First-principles data

We ran r²SCAN on Mn5Si3-type Y5Si3 and found that its volume is 24.8 Å³ per atom.
We ran r²SCAN on orthorhombic Zn2PN3 in Cmc21, No. 36 and found that its volume is 10.4 Å³ per atom.
When hexagonal V3GaC2 in P63/mmc, No. 194 is calculated with r²SCAN, the volume is 10.8 Å³ per atom.
We ran r²SCAN on FeN in F-43m and found that its volume is 10.9 Å³ per atom. In the lab, it shows a volume of 9.99 Å³/atom (diffraction).